Calculated properties

Calculations on CrCTe (space group Pmn2₁) (+1% equibiaxial strain in (010)) with DFT (LDA) yield a magnetic moment of 0.72 μB/atom. With DFT-PBE, we obtain for ordered Mg₀.₅Zn₀.₅O (space group Pmn2₁) a static relative permittivity of 7.8. Calculations on hexagonal LiZnSb with HSE06@PBE yield a theoretical E_g (direct) of 0.967 eV. Calculations on In4Sb3P (space group P-43m) with DFT (r2SCAN) yield a unit-cell edge length a of 6.392 Å, a crystal density of 5.439 g/cm³ and a mean NN distance of 2.697 Å. Calculations on the Fe-Co-Ni compound FeCoNi (space group P3m1) with DFT-PBE yield a density of states within about 0.2 eV of the Fermi energy of 0.973 states/eV per atom, an avg. Fermi velocity v_F of 2.664 10⁵ m/s, a spin polarization near the Fermi level of -66.94 % and a largest local spin magnetic moment μ_spin of 2.629 μB. With DFT-PBEsol, we obtain for the Cu-Al compound Cu₆Al₅ (space group C2/c) (+3% biaxial (001) strain at constant perpendicular cell length) a mean NN distance of 2.490 Å, a d_min(Cu–first shell) of 2.471 Å and a longest Cu bond length in the first coordination shell of 2.709 Å. Calculations on Sr₂TiSnO₆ (strontium titanium tin oxide) (space group Fm3̄m) (+1% equibiaxial strain in (110)) with PET-MAD-S 1.6+D3(BJ) (machine-learned potential) yield a strain energy of 2.729 meV atom⁻¹ and a half-trace of the in-plane stress tensor (compression negative) of 3.400 GPa. Calculations on the Ag-Sn compound AgSn (space group Pm3̄m) with DFT (r2SCAN) yield a density of states within about 0.2 eV of the Fermi energy of 0.333 states/eV per atom and a relative energy E_rel (reference: P3m1 structure) of 22.41 meV atom⁻¹. Calculations on Bi₂RuFeO₆ (bismuth ruthenium iron oxide) (space group R3) with DFT-PBEsol (remark: doubtful) yield a formation energy of -1.15 eV/atom. Calculations on the K-Ni-In compound KNi₂In₉ (space group P6/mmm) (-2% equibiaxial strain in (112̄0)) with PET-OMat-S (machine-learned potential) yield a strain energy of 4.103 meV atom⁻¹ and a half-trace of the in-plane stress tensor (compression negative) of -1.359 GPa. Calculations on LaSc₃O₆ (lanthanum scandium oxide) (space group P3m1) with DFT-PBEsol yield a formation energy of -3.41 eV/atom. With SevenNet-l3i5 (machine-learned potential), we obtain for GdSb (space group I4/mmm) a mean atomic volume of 30.8 Å3/atom. In the lab, GdSb (Fm-3m) shows a volume of 30.04 Å³/atom (diffraction). With Stillinger-Weber (force field), we obtain for a 2D form of MoTe₂ (molybdenum telluride) (biaxially strained in plane by -0.5%) a strain energy of 0.580 meV atom⁻¹ and an average in-plane stress (tensile positive) of -0.525 N/m. Calculations on CoNiP₂ (cobalt nickel phosphide) (space group P4/mmm) with MACE-MPA-0 (machine-learned potential) yield a lowest q = 0 optical phonon frequency ν_opt (minus sign if imaginary) of -116.7 cm-1. With PET-MAD-S 1.6 (machine-learned potential), we obtain for HfSiO₄ (space group F4̄3m) (-2.25% equibiaxial strain in (001)) a mean atomic volume of 22.6 Å3/atom. In experiments on unstrained HfSiO4 (I41/amd), the volume is 10.73 Å³/atom (diffraction). Calculations on InSc3O6 (space group Pm) (at 4 GPa) with DFT-PBE yield a theoretical electronic band gap of 2.83 eV.